compound	space group	theory	V/N [Å^3/atom]	experiment
caesium niobate (CsNbO$_3$)	P4mm	DFT-HSE06	18	CsNbO3 (P21/c): volume = 18.67 Å³/atom (diffraction)